Simulation summary

tetragonal SnP; r2SCAN; volume: 22.4 Å³/atom
Sm₂CuAuPb₂ (space group P3m1); PBEsol; volume: 23.7 Å³/atom
Na₁₇CaDy₇Cl₄₀ (space group P1); r²SCAN+rVV10; volume: 26.4 Å³/atom
ZrS₂Cl₂ (space group P2₁/c); HSE06+D3; volume: 23.8 Å³/atom
ScNiB4 (space group Cmmm); PBE; volume: 8.8 Å³/atom; vs experimental value: ScNiB4 (Pbam): volume 8.84 Å³/atom (diffraction)
RaTaAsO₅ (space group Pnma); r2SCAN; volume: 16.7 Å³/atom
TlZnCl₃ (space group Pnma); r²SCAN+rVV10; volume: 24.1 Å³/atom
Ra₂Ca₂Bi₂O (space group P6₃/mmc); r²SCAN+rVV10; volume: 35.5 Å³/atom
BaMgPF (space group P4/nmm); r2SCAN; volume: 22.2 Å³/atom
SmNi₄Sn (space group F4̄3m); r2SCAN; volume: 14.6 Å³/atom
Cd₂V₂O₇ (space group Fd3̄m); r²SCAN+rVV10; volume: 11.0 Å³/atom; vs experimental value: Cd2V2O7 (P-1): volume 12.79 Å³/atom (296 K, diffraction)
MnV₂O₇ (space group R3̄); r²SCAN+U; volume: 15.1 Å³/atom
TiRe₄OsN₂ (space group P6̄m2), nonmagnetic calculation; r2SCAN; volume: 12.1 Å³/atom
La4N2Te3 (space group C2/m); r2SCAN; volume: 29.3 Å³/atom
Zr₅Sn₄ (space group P6₃/mcm); r2SCAN; volume: 22.3 Å³/atom
Ta6Bi (space group P4/nmm); r²SCAN+rVV10; volume: 19.7 Å³/atom
MgNiSi (space group Pnma); r2SCAN; volume: 13.8 Å³/atom
Pt₂GeSb (space group Pmmn); r2SCAN; volume: 19.0 Å³/atom
TiPdGe (space group F4̄3m); r2SCAN; volume: 17.3 Å³/atom; vs experimental value: TiPdGe (P-62m): volume 15.52 Å³/atom (293 K, diffraction)
TaSbO₅ (space group Cc); r2SCAN; volume: 11.8 Å³/atom
CaNi4Cu2 (space group P42/mnm); r2SCAN; volume: 13.4 Å³/atom
rhombohedral CuFeO₂; r²SCAN+U; volume: 11.4 Å³/atom; vs experimental value: volume 11.41 Å³/atom (diffraction)
ScTiRu₂ (space group Fm3̄m); r²SCAN+rVV10; volume: 15.1 Å³/atom
NbBrCl (space group F4̄3m); HSE06+D3; volume: 20.7 Å³/atom